First-principles data

| formula | space group | case | functional | remark | result | experiment |
|---|---|---|---|---|---|---|
| GaAl4Sb5 | R3m | - | DFT (PBE) | - | cell volume per atom 30 Å³ per atom | - |
| InGaAs2 | R-3m | - | r2SCAN meta-GGA | - | formation energy per atom -0.1 eV per atom | - |
| Ni2PI | P3m1 | - | DFT (PBEsol) | - | calculated band gap 0.0 eV | - |
| ZnCdO2 | P4/mmm | - | DFT (PBEsol) | - | Hill shear modulus 54.74 GPa; VRH-averaged elastic modulus E 147.5 GPa; elastic tensor component C11 234.1 GPa; elastic tensor component C12 119.3 GPa; elastic tensor component C13 126.9 GPa; elastic tensor component C33 234.3 GPa | - |
| Hf3ZrO8 | C2/c | - | DFT (PBE) | doubtful | hole conductivity effective mass (directional harmonic mean) 1.267 m_0 | - |
| zinc metasilicate | C2/m | +3% uniaxial strain along [010] | DFT-LDA | - | cell volume per atom 9 Å³ per atom | unstrained ZnSiO3 (C2/c): volume 11.05 Å³/atom (diffraction) |
| cobalt monosilicide | P63/mmc | started as wurtzite | DFT (PBEsol) | - | cell volume per atom 15 Å³ per atom | - |
| VWGe2Si2 | P4/mmm | +2% biaxial strain in the (001) plane | DFT-LDA | - | D(E) averaged from about 0.2 eV below to about 0.2 eV above EF 0.361 states/eV per atom | - |
| MgGaAlO4 | Imma | +1.5% biaxial strain in the (001) plane | PET-OMAD-S (machine-learned potential) | - | energy difference ΔE with respect to the unstrained lattice 3.111 meV/atom; average in-plane stress (tensile positive) 3.230 GPa | - |
| TiZrC2 | P4/mmm | on the lattice of HfZrC2 | DFT (PBEsol) | - | D(E) averaged from about 0.2 eV below to about 0.2 eV above EF 0.163 states/eV per atom; mean Fermi velocity ⟨vF⟩ 4.765 10⁵ m/s | - |
| Sn6S5Se | P-3m1 | - | MACE-MPA-0 (machine-learned potential) | - | bulk modulus 56 GPa | - |
| Mn2Ag4GaSi | R-3m | - | DFT (PBEsol) | doubtful: it includes the strain energy of another functional's geometry | formation energy per atom 0.2 eV per atom | - |
| gallium niobate | P-4m2 | - | MACE-MPA-0+D3(BJ) (machine-learned potential) | - | elastic tensor component C11 341.8 GPa; elastic tensor component C12 248.5 GPa; elastic tensor component C13 83.21 GPa; elastic tensor component C33 245.1 GPa; elastic tensor component C44 -67.17 GPa | - |
| Cd3F2Br4 | I4/mmm | at 3 GPa | PET-OMat-S (machine-learned potential) | - | cell volume per atom 29 Å³ per atom | - |
| KBiNb2O6 | P4/mmm | - | SCAN | - | D(E) averaged from about 0.2 eV below to about 0.2 eV above EF 0.427 states/eV per atom | - |
| YAlO3 | I4/mcm | - | HSE06@PBE | - | calculated band gap 5.5 eV | - |